{"formula": "CaAl2O4", "sg": "P21/m", "case": "under biaxial strain of +1.6% in the (001) plane", "xc": "DFT-PBEsol", "V/N [Å^3/atom]": 10.6, "lab value": "unstrained CaAl2O4 (P21/c): volume = 12.76 Å³/atom (diffraction)"}
{"formula": "TiMo3S5Te3", "sg": "P3m1", "xc": "r2SCAN+D3(BJ)", "V/N [Å^3/atom]": 20.7}
{"formula": "Hg2SnGeAs4", "sg": "I-42m", "xc": "DFT-HSE06", "V/N [Å^3/atom]": 26.9}
{"formula": "LuAgO", "sg": "P4/nmm", "xc": "DFT-PBEsol", "V/N [Å^3/atom]": 17.0}
{"formula": "hexagonal diamond Si", "case": "under biaxial strain of +1% in the (11-20) plane", "xc": "DFT (LDA)", "V/N [Å^3/atom]": 20.1, "lab value": "unstrained Si (Fd-3m): volume = 20.02 Å³/atom (298 K, diffraction)"}
{"formula": "MoCo2", "sg": "Cmcm", "xc": "DFT-r2SCAN", "V/N [Å^3/atom]": 11.8}
{"formula": "TiPt2Cu", "sg": "I4/mmm", "xc": "EAM (force field)", "V/N [Å^3/atom]": 14.4}
{"formula": "Zr2PtPdSi2", "sg": "P-6m2", "xc": "DFT-r2SCAN", "remark": "doubtful: it relaxed to a cell whose proportions differ from the given one's by over 8%", "V/N [Å^3/atom]": 17.4}
{"formula": "ScZrN", "sg": "P-6m2", "case": "under biaxial strain of +1.5% in the (11-20) plane", "xc": "DFT-PBEsol", "V/N [Å^3/atom]": 15.8}
{"formula": "Sr2Ag3In", "sg": "Cm", "case": "pressure: 2 GPa", "xc": "HSEsol+SOC", "V/N [Å^3/atom]": 25.0}
{"formula": "Fe2Al", "sg": "P-3m1", "xc": "DFT-HSE06", "V/N [Å^3/atom]": 12.8}
{"formula": "GaAl5P6", "sg": "P-4m2", "case": "at 3 GPa", "xc": "DFT-PBEsol", "V/N [Å^3/atom]": 19.8}
{"formula": "Ga5NSb4", "sg": "Cm", "xc": "DFT-PBEsol", "V/N [Å^3/atom]": 24.1}
{"formula": "NbTiGe2", "sg": "P2/m", "xc": "optB88-vdW", "V/N [Å^3/atom]": 16.9}
{"formula": "thortveitite-type Mg2P2O7", "xc": "DFT-HSE06", "V/N [Å^3/atom]": 10.6, "lab value": "volume = 10.69 Å³/atom (diffraction)"}
{"formula": "MgCd4ZnO6", "sg": "Pm", "xc": "PBEsol0", "V/N [Å^3/atom]": 17.5}
{"formula": "Pt5SnP", "sg": "P4/mmm", "xc": "PET-OMat-S (machine-learned potential)", "V/N [Å^3/atom]": 16.2}
{"formula": "Ca2Pd3Si", "sg": "R-3m", "xc": "MACE-MPA-0 (machine-learned potential)", "V/N [Å^3/atom]": 18.4}
{"formula": "RbCsAg3AuP2", "sg": "Cm", "xc": "PET-OMat-S (machine-learned potential)", "V/N [Å^3/atom]": 33.9}
{"formula": "Pb2Zn2Se3Te", "sg": "Pm", "xc": "DFT (LDA)", "V/N [Å^3/atom]": 27.0}
{"formula": "Ti3SnN2", "sg": "P63/mmc", "xc": "DFT-r2SCAN", "V/N [Å^3/atom]": 12.6}
{"formula": "Hg2SeTe", "sg": "Pmc21", "xc": "DFT-r2SCAN", "V/N [Å^3/atom]": 32.5}
{"formula": "HfPt2Te6", "sg": "R-3", "xc": "HSE06+D3(BJ)", "remark": "doubtful: it relaxed to a cell whose proportions differ from the given one's by over 8%", "V/N [Å^3/atom]": 25.6}
{"formula": "SrMg2F6", "sg": "P-31m", "xc": "DFT-r2SCAN", "V/N [Å^3/atom]": 13.6}
{"formula": "ScAgCd2", "sg": "Fm-3m", "case": "+0.8% biaxial strain in the (111) plane", "xc": "DFT-PBEsol", "V/N [Å^3/atom]": 19.3}
{"formula": "CrGa2S4", "sg": "P-3m1", "case": "under biaxial strain of +0.75% in the (0001) plane", "xc": "r2SCAN+rVV10", "V/N [Å^3/atom]": 20.4}
{"formula": "Mg2LaZn2", "sg": "I4/mmm", "case": "under biaxial strain of -3% in the (110) plane", "xc": "DFT-HSE06", "V/N [Å^3/atom]": 22.5}
{"formula": "Pb2Se3S", "sg": "Pm", "xc": "SG4", "V/N [Å^3/atom]": 28.6}
{"formula": "Mo4Ir3Pt", "sg": "Fmm2", "xc": "DFT-r2SCAN", "V/N [Å^3/atom]": 14.8}
{"formula": "Y2Pd2O5", "sg": "P42/m", "xc": "SevenNet-0 (machine-learned potential)", "V/N [Å^3/atom]": 12.8}
{"formula": "GeSi2", "sg": "P-3m1", "xc": "DFT-r2SCAN", "V/N [Å^3/atom]": 20.9}
{"formula": "CaAg2Ge2", "sg": "I4/mmm", "xc": "OFR2", "V/N [Å^3/atom]": 19.8, "lab value": "volume = 20.49 Å³/atom (diffraction)"}